DFT results

BaNa₂GeSSe₃ [Cm] (ε_biax = +1% in the (001) plane) was studied in hybrid DFT (HSE06), where its theoretical E_gap equals 2.79 eV. Within DFT (LDA), Zr2Ag [Cmmm] (on the lattice of Ti2Ag) is found to have a theoretical E_gap of 0.00 eV. Within HISS, SnPt2STe4Se [Cm] (+3% shear strain between [001] and [010]) is found to have a theoretical E_gap of 0.00 eV. Within DFT-PBEsol, Ir₃Co [Imm2] (120-degree spiral spin configuration) is found to have a theoretical E_gap of 0.00 eV. Within WC, LiTi₂PbO₆ [C2/c] is found to have a theoretical E_gap of 0.00 eV. ordered In₀.₃₇₅Ga₀.₅Al₀.₁₂₅As [Pm] (ε_biax = -1% in the (010) plane) was studied in hybrid DFT (HSE06), where its theoretical E_gap equals 0.81 eV. Within OFR2, FeNi₂Au [R3̄m] (ε_biax = +1.5% in the (0001) plane) is found to have a theoretical E_gap of 0.00 eV. Within TPSSh, Mg₂Ge₃ZnO₆ [Pm] is found to have a theoretical E_gap of 1.88 eV. Mn₃IrRhTe₈ [Cm] (at a pressure of 4 GPa) was studied in DFT-PBEsol, where its theoretical E_gap equals 0.00 eV. chalcopyrite CuAlS₂ (ε_biax = -0.5% in the (001) plane) was studied in hybrid DFT (HSE06), where its theoretical E_gap equals 3.22 eV. In the lab, unstrained CuAlS2 (I-42d) shows a band gap of 3.49 eV (300 K, optical). Within PBEsol+D3, Rb₄AgH₅ [R3̄m] is found to have a theoretical E_gap of 0.99 eV. Within HSE06+D3(BJ), C₅H₅BrNO₄Re [P1̄] (at a pressure of 1 GPa) is found to have a theoretical E_gap of 4.10 eV. Cu₂SrSnSe₄ [I4̄2m] (at a pressure of 4 GPa) was studied in DFT (r2SCAN), where its theoretical E_gap equals 0.00 eV. Within hybrid DFT (HSE06), GdBi₂O₄Cl [P4/mmm] (ε_biax = -1% in the (001) plane) is found to have a theoretical E_gap of 2.48 eV. Experiment gives unstrained GdBi2O4Cl (P4/mmm) a band gap of 2.34 eV (powder, diffuse reflectance). ordered Ir₃Sn₀.₅Ge₀.₅ [I4̄2m] was studied in DFT-PBEsol, where its theoretical E_gap equals 0.00 eV. Within M08-SO, ordered Ba₀.₂₅Sr₀.₂₅Ca₀.₅S₂ [P422] is found to have a theoretical E_gap of 4.11 eV. Within B3PW91, Mg₄CoSTe₄ [I4̄] is found to have a theoretical E_gap of 2.74 eV. MnFe₃PdNi₃ [Imm2] was studied in DFT (r2SCAN), where its theoretical E_gap equals 0.00 eV. HfMnRhGe [F-43m] was studied in revPBE0, where its theoretical E_gap equals 1.59 eV. Within LAK, C2H10N2O5 [P21212] (at 8 GPa) is found to have a theoretical E_gap of 3.61 eV. BaScAuTe₃ [Cmcm] (ε_biax = -2.4% in the (001) plane) was studied in revPBE0, where its theoretical E_gap equals 1.52 eV. Within vdW-DF-cx, WN [Pnma] is found to have a theoretical E_gap of 0.00 eV. BiNbO4 [P-1] was studied in r²SCAN0, where its theoretical E_gap equals 4.79 eV. Experiment gives it a band gap of 3.36 eV (powder, diffuse reflectance). ordered GeS₀.₅Se₁.₅ [Cm] was studied in r²SCAN+D3(BJ), where its theoretical E_gap equals 1.43 eV. Cu₂MnSiSSe₃ [Cm] was studied in DFT (r2SCAN), where its theoretical E_gap equals 0.97 eV. Within DFT (r2SCAN), Sn₃S [Pmm2] (ε_biax = +2% in the (001) plane) is found to have a theoretical E_gap of 0.00 eV. Within SCAN+rVV10, ordered In₀.₅Ga₁.₅NAs [P3m1] is found to have a theoretical E_gap of 0.00 eV. Within HSE06+D3(BJ), HfZr2S2Te3Se [P1] (Cm order with 31% unlike pairs) (remark: doubtful) is found to have a theoretical E_gap of 0.26 eV. Within HSEsol, ordered Pt₅Al₀.₅Ga₀.₅As [I4/mmm] is found to have a theoretical E_gap of 0.00 eV. Within hybrid DFT (HSE06), HgCu2SbS4 [I-42m] is found to have a theoretical E_gap of 0.00 eV. Within hybrid DFT (HSE06), Fr₂AsOF₅ [I4mm] (at a pressure of 1.5 GPa) is found to have a theoretical E_gap of 5.23 eV. Within hybrid DFT (HSE06), Y3SbO6 [R-3] is found to have a theoretical E_gap of 3.12 eV.